| crystal | symmetry | system | theory | remark | result | experiment |
|---|---|---|---|---|---|---|
| epsilon-Cu₃Sn | Pmmn, no. 59 | - | DFT (r2SCAN) | - | average volume per atom 14 Å³/atom | volume 14.05 Å³/atom (diffraction) |
| Mg₂InN (11-20) | R-3m, no. 166 | slab thickness = 4.8 Å | hybrid DFT (HSE06) | doubtful: it includes the strain energy of another functional's geometry | surface energy 1.3 J/m^2 | - |
| Ag2S3 | Fdd2 | (100) surface, 15.0 Å film | HISS | - | calculated smallest direct gap 2.263 eV | - |
| rutile nickel fluoride | - | Sb substitutional on Ni (Sb_{Ni}), site fraction 1/8 | hybrid DFT (HSE06) | doubtful: the k-mesh, or the interpolation on it, may be too coarse | calculated HOMO-LUMO gap 0.135 eV | - |
| barium iridate | P6₃mc, no. 186 | - | r²SCAN+D3(BJ) | - | average volume per atom 14 Å³/atom | BaIrO3 (Pm-3m): volume 13.79 Å³/atom (diffraction) |
| Ga₄N₂AsSb | P-4m2, no. 115 | P substitutional on Sb (P_{Sb}), site fraction 1/4 | PET-OMat-S (machine-learned potential) | - | substitution energy -1.0 eV | - |
| SnSb₂Te₄ | R-3m, no. 166 | Nb substitutional on Sn (Nb_{Sn}), site fraction 1/4 | DFT (PBEsol) | doubtful: the run may have ended in a false, metastable or unconverged electronic or spin state | total spin moment ms of the cell 0.000 μB; largest on-site spin moment 0.000 μB | - |
| GdCr2Si2 | I4/mmm | (100) surface, 5.7 Å film | PBEsol+DMFT | - | largest paramagnetic-state d-shell local moment at long times 3.152 μB; largest instantaneous d-shell magnetic moment 3.489 μB | - |
| SrTa₄O₁₁ | P6₃22, no. 182 | - | DFT (LDA) | doubtful: it includes the strain energy of another functional's geometry | formation energy per atom -3.4 eV per atom | - |
| ordered Sb₂Se₀.₅Te₂.₅ | Cm, no. 8 | - | M06 | doubtful | calculated max. energy gap near EF 1.105 eV; calculated HOMO-LUMO gap 1.105 eV | - |
| Ba₃RuFe₂O₉ | P-3m1, no. 164 | Co substitutional on Fe (Co_{Fe}), site fraction 1/4 | r²SCAN+rVV10 | - | electronic DOS in a window of about ±0.4 eV centered on the Fermi energy 0.283 states/eV per atom; electron spin polarization in an energy window around EF 23.96 %; total spin moment ms of the cell 21.54 μB; largest on-site spin moment 3.603 μB | - |
| Pd8SbP2 | C2/m | (100) surface, 3.5 Å film | v2-sregTM | - | calculated band-gap energy 0.0 eV | - |
| TiRuFeAl | F-43m, no. 216 | - | BEEF-vdW | - | electronic DOS in a window of about ±0.2 eV centered on the Fermi energy 0.932 states/eV per atom; average vF 2.486 10⁵ m/s; electron spin polarization in an energy window around EF -55.88 %; largest on-site spin moment 0.816 μB | - |
| SrMg₂Rh₂ | I4/mmm, no. 139 | neutral H interstitial defect (Hᵢ), 25-site supercell | DFT (r2SCAN) | - | maximum change in position of a host atom 0.099 Å | - |
| ZrSHCl | R3m, no. 160 | neutral S-site vacancy (V_{S}), 28-atom supercell, elemental reference states | rev-vdW-DF2 | - | E_form 3.5 eV | - |
| Ba₄As₂S | Fd-3m, no. 227 | - | PET-OMat-S+D3(BJ) (machine-learned potential) | - | formation energy per atom -1.3 eV per atom | - |
| ordered Ta₀.₈Nb₀.₂Mo | P4/mmm, no. 123 | - | DFT (r2SCAN) | - | electronic DOS in a window of about ±0.2 eV centered on the Fermi energy 0.676 states/eV per atom | - |
| HgP₂ | P4₃2₁2, no. 96 | - | DFT (PBEsol) | - | formation energy per atom 0.0 eV per atom | - |
| NaScS₂ (11-20) | R-3m, no. 166 | slab thickness = 3.7 Å | hybrid DFT (HSE06) | - | ionization energy 6.5 eV | - |
| Heusler NbRu₂Al | - | Pd substitutional on Ru (Pd_{Ru}), site fraction 1/16 | DFT (r2SCAN) | - | electronic DOS in a window of about ±0.4 eV centered on the Fermi energy 0.267 states/eV per atom | - |
| Ti6PtGe2 | P-62m | neutral Ti-on-Ge antisite, 27-atom cell, from the pure elements | DFT (PBEsol) | - | E_form 2.4 eV | - |
| Hf2Zr2NbN5 | I4mm | - | DFT (r2SCAN) | - | length of lattice vector a 3.195 Å; lattice constant c 22.77 Å | - |
| TaNbIrAl₃ | P6₃mc, no. 186 | - | DFT (PBEsol) | - | average volume per atom 15 Å³/atom | - |
| Co₃NiCu₂ (11-20) | P-6m2, no. 187 | slab thickness = 4.9 Å | HISS | - | net magnetization 1.1 μB per atom | - |
| Au | Fm-3m | Ag substituting for Au, 12.5% Ag | DFT (PBEsol) | - | electronic DOS in a window of about ±0.4 eV centered on the Fermi energy 0.309 states/eV per atom | - |
| CaPdBi | - | (110) film, about 7 Å thick, with yttrium in place of the outermost calcium | DFT (PBEsol) | - | average nearest-neighbor distance 2.818 Å; thickness t measured between outermost atomic centres 4.995 Å; separation between a replacement atom and the closest atom in the rest of the thin film 2.797 Å | - |
| NbMo₁₁Al₄ | Amm2, no. 38 | neutral Nb-on-Mo antisite defect (Nb_{Mo}) (site 1 of 6), 32-site supercell | r²SCAN+SOC | - | electronic DOS in a window of about ±0.4 eV centered on the Fermi energy 0.387 states/eV per atom | - |
| MgZrSb (001) | I4/mmm, no. 139 | slab thickness = 22.1 Å | DFT (PBEsol) | - | electronic DOS in a window of about ±0.2 eV centered on the Fermi energy 0.479 states/eV per atom | - |
| Cu4Zn2SnGeSe8 | Amm2 | - | DFT (r2SCAN) | - | average volume per atom 22 Å³/atom | - |
| Mg₄In₂N (110) | I4₁/amd, no. 141 | slab thickness = 7.7 Å | HISS | - | calculated band-gap energy 0.0 eV | - |
| SrCo₂Ga₂ (100) | I4/mmm, no. 139 | slab thickness = 4.1 Å | r²SCAN+SOC | - | surface energy 1.0 J/m^2 | - |
| Co₃Cu₃Ni₂ | P2/m, no. 10 | - | DFT (r2SCAN) | doubtful: it includes the strain energy of another functional's geometry | formation energy per atom 0.1 eV per atom | - |